First-principles data

Compound & Symmetry & Case & Functional & Result & expt. \\
\hline
KWF₇ & R3 & - & r2SCAN+U & formation energy -2.91 eV/atom & - \\
Cs₂CdI₂Cl₂ & I4/mmm & - & DFT-r2SCAN & volume 39.5 Å³/atom & - \\
SrOs₂O₆ & R32 & - & DFT-r2SCAN & volume 12.6 Å³/atom & - \\
Li₂BaSnS₄ & I4̄2m & - & r2SCANh & volume 23.9 Å³/atom & - \\
LiAgPdI₆ & P312 & start: r²SCAN & G0W0 from r2SCAN & least direct gap by G0W0 from r2SCAN 0.97 eV & - \\
Sc₅Si₃ & P6₃/mcm & - & the RPA on formation and cohesion (on PBEsol's orbitals) & formation energy by the RPA -0.79 eV per atom; cohesive energy by the RPA 4.68 eV per atom & formation enthalpy = -719.1 kJ/mol, or -0.9316 eV/atom (solute-solvent drop calorimetry at 1473 K) \\
CaCO3 & Pnma & - & DFT-PBE & density 2.58 g/cm³; energy above competing phases 13 meV/atom; cohesive energy 6.09 eV/atom & density = 2.93 g/cm³ (orthorhombic, 298 K); CaCO3 (R-3c): cohesive energy = 2850 kJ/mol (standard enthalpy of atomisation) \\
LuY₂H₄ & R3̄m & - & DFT-r2SCAN & formation energy -0.63 eV/atom & - \\
Re₃Ga₂B₂ & Cmmm & nonmagnetic calculation & DFT-PBE & density 14.20 g/cm³; cohesive energy 5.80 eV/atom; states at Fermi level 0.56 per eV per atom & - \\
rhombohedral Gd₂Fe₁₇ & R3̄m & - & DFT-PBE & volume 13.5 Å³/atom & volume = 13.77 Å³/atom (diffraction) \\
Na2AuO & Pnnm & - & DFT-HSE06 & calculated band gap 1.74 eV & - \\
HfSiSe (hafnium silicon selenide) & P4/nmm & - & DFT-r2SCAN & shear modulus 44 GPa; Young's modulus 103 GPa & - \\